First-principles data

At the r2SCAN+D3(BJ)-ATM level, Ti8C5 in R-3m (+1% biaxial strain in the (11-20) plane, other dimensions held) shows an electronic density of states near the Fermi level (within about 0.4 eV) of 0.477 states/eV per atom, an E(ε) − E(0) of 3.388 meV/atom and a mean in-plane stress σ_∥ (positive = tensile) of 4.277 GPa.

At the LDA+U level, GeSiN2O in P2_1 shows a volume of 12.6 Å³/atom.

At the r²SCAN level, YRu2Si2 in I4/mmm shows a volume of 16.6 Å³/atom.

At the PBE+D3 level, cubic perovskite CsCaCl3 in Pm-3m shows a Voigt-Reuss-Hill Poisson ratio ν_VRH of 0.255, a polycrystalline longitudinal sound velocity of 4.174 km s⁻¹, a transverse sound velocity v_t of the polycrystalline aggregate of 2.393 km s⁻¹ and a Θ_D (elastic) of 249.4 K.

At the PBE+U level, Zn2VSeO7 in P21 shows a formation energy of -1.68 eV atom⁻¹.

According to PET-OMat-S+D3(BJ) (machine-learned potential), SnSSe in P3m1 (P3m1 atomic arrangement with 10% mixed pairs) has a ΔE relative to the P3m1 ordered structure (40% unlike pairs) of -2.442 meV/atom.

According to GGA-PBE, TiSi3C4 in P3m1 has a volume of 11.2 Å³/atom.

According to GFN1-xTB (tight binding), Ga4AlP4As in Imm2 has a volume of 22.4 Å³/atom.

At the r²SCAN level, Pb6S5Se in P-3m1 (remark: doubtful: it includes the strain energy of another functional's geometry) shows a formation energy of -0.68 eV atom⁻¹.

According to MEAM (force field), NiPt in P2 (under uniaxial strain of -0.8% in the [001] direction) has an E(ε) − E(0) of 0.572 meV/atom and an axial stress under uniaxial loading (tensile positive) of -1.752 GPa.

At the r²SCAN level, Zn4Sn2SiGeN8 in P1 (-3% biaxial strain in the (001) plane) shows a calculated smallest valence-to-conduction band gap at the same k-point of 1.678 eV.

According to GGA-PBEsol, LiCu3Al4O8 in C2 (-1.5% (010) biaxial strain) has a longest Cu–X distance (X = first-shell neighbor) of 1.916 Å and a strain component in the direction normal to (010) of 1.787 %.

According to LDA, MgMnGe2N4 in Cm has an electronic density of states near the Fermi level (within about 0.2 eV) of 0.149 states/eV per atom, a spin polarization P close to the Fermi level of 47.43 % and a maximum local spin moment of 4.507 μB.

At the LAK level, AlBN2 in P3m1 (-2.4% (0001) biaxial strain) shows a calculated electronic band gap of 5.01 eV.

At the GGA-PBE level, Ge2Bi2Se2Te3 in Cm (remark: doubtful: the gap is so narrow that the bands may be inverted) shows an electron effective mass of 0.16 m_0.

As measured, Cu2CoSnS4 (I-42m) has a density of 4.577 g/cm³ (tetragonal, calculated from lattice parameters, X-ray) and a = 5.396 Å (tetragonal). According to GGA-PBE, Cu2CoSnS4 in I-42m has a ρ of 4.556 g/cm^3, a mean nearest-neighbour distance of 2.303 Å, an a-axis lattice constant of 5.425 Å, a c-axis lattice parameter of 10.73 Å and an average distance from the Co site to its 4 nearest neighbors of 2.263 Å.

According to LDA, antiperovskite MgCo3C has a maximum local spin moment of 0.253 μB.

At the HSE06 level, MoReS2Se2 in P3m1 (remark: doubtful) shows a magnetic moment of 0.01 μ_B/atom.

According to r²SCAN, RuWTi2O8 in Cm (cell parameters taken from HfWTi2O8) (remark: doubtful: the gap is so narrow that the bands may be crossed or inverted) has a calculated electronic band gap of 0.11 eV.

Experiment gives unstrained HfO2 (monoclinic, P21/c) a band gap of 5.8 eV. According to HSE06@PBE, t-HfO2 (-3.6% biaxial (001) strain at constant perpendicular cell length) has a calculated electronic band gap of 6.18 eV.

According to GFN1-xTB (tight binding), ZrPtSe4 in P-3m1 (remark: doubtful: it relaxed to a cell whose proportions differ from the given one's by over 8%) has a volume of 21.1 Å³/atom.

At the GGA-PBEsol level, In2GaAl3P2N4 in P1 (+1.2% (001) biaxial strain) shows a calculated electronic band gap of 1.23 eV.

At the r²SCAN level, RbNb2O5 in Cmmm (-2.25% biaxial strain in the (001) plane) shows a volume of 12.2 Å³/atom.

According to GGA-PBE, MgZn4O5 in I-4m2 (-1.5% (100) biaxial strain) has a volume of 12.1 Å³/atom.

According to GGA-PBEsol, Cr2AlAs in P2_1 (+3% (100) biaxial strain) has an a-axis lattice constant of 4.564 Å, a b-axis lattice constant of 4.856 Å, a c-axis lattice parameter of 4.893 Å, a ρ of 6.311 g/cm^3, a mean nearest-neighbour distance of 2.405 Å and a minimum first-shell distance around Al of 2.501 Å.

At the LAK level, Pd2BiSn in P-6m2 shows a volume of 23.2 Å³/atom.

According to HSEsol, Cs2AgGaBr6 in Fm-3m (on the lattice of Cs2AgInBr6) has a calculated smallest valence-to-conduction band gap at the same k-point of 1.123 eV.

According to GGA-PBE, KBaFe4As4 in Cmmm has an a-axis lattice constant of 5.560 Å, a b-axis lattice constant of 13.17 Å and a c-axis lattice parameter of 5.561 Å.

When HfN (Fm-3m) is measured, the volume is 11.53 Å³/atom (diffraction). At the LDA level, HfN in P6_3mc shows a volume of 14.1 Å³/atom.

At the SevenNet-l3i5 (machine-learned potential) level, Na2PbSnO4 in P-6m2 (at 2.5 GPa) shows a volume of 15.8 Å³/atom.

At the PET-OMat-S (machine-learned potential) level, Ga8P5As3 in Pm (+1.5% (100) biaxial strain) shows a volume of 22.4 Å³/atom.

According to GGA-PBEsol, LaAsP2 in C2/m (+3% biaxial (010) strain at constant perpendicular cell length) has an electronic density of states near the Fermi level (within about 0.2 eV) of 0.446 states/eV per atom, an E(ε) − E(0) of 20.95 meV/atom and a mean in-plane stress σ_∥ (positive = tensile) of 5.084 GPa.